Computed values

## Mn₅P₃N₈ (space group P1)
r²SCAN results
total magnetic moment per atom: 0.00 Bohr magnetons per atom

## YTh₂SiN₅ (space group P4̄c2)
G0W0 with the Wannier-Mott model (from r2SCAN) results
lowest zero-momentum exciton energy EX (G0W0/BSE): 2.64 eV

## Li2MgSnS4 (space group Pc)
r²SCAN results
mass per unit volume: 2.65 g/cm^3
ΔE vs. competing phases: -14 meV/atom
cohesive energy: 3.72 eV per atom

## Cs₂Tl₇I₉ (space group C2/m)
GGA-PBE results
volume: 75.8 A^3/atom

## Th₂CO₂ (space group P3̄m1)
r²SCAN results
shear modulus G: 84 GPa
Young's modulus (Y): 216 GPa

## NiMnO₂ (space group Fd3̄m)
r2SCAN+U results
formation energy per atom: -1.60 eV per atom

## AgCrSe₂ (space group P6₃mc)
BEEF-vdW results
volume: 22.2 A^3/atom
expt.: AgCrSe2 (R3m): volume = 20.66 Å³/atom (4 K, diffraction)

## Sc₄In₃Ga (space group I4/mmm)
GGA-PBE results
maximum on-site magnetic moment: 0.27 μ_B
magnetization: 0.00 T
absolute DOS spin polarization at EF: 0.0 %
energy advantage of parallel spin alignment over the best alternative arrangement: -6.1 meV per magnetic atom

## CsAuO₂ (space group Cmcm)
r²SCAN results
bulk modulus: 30 GPa

## LuCuSe₂ (space group P4̄2₁m)
r²SCAN results
mass per unit volume: 7.47 g/cm^3
ΔE vs. competing phases: 47 meV/atom
cohesive energy: 4.64 eV per atom
expt.: LuCuSe2 (trigonal, P-3): density = 7.35 g/cm³ (X-ray)

## RbCoF5 (space group P4/m)
r2SCAN+U results
mass per unit volume: 3.53 g/cm^3
ΔE vs. competing phases: 34 meV/atom

## Rb₃InS₃ (space group C2/m)
r2SCAN+rVV10 results
total magnetic moment per atom: 0.00 Bohr magnetons per atom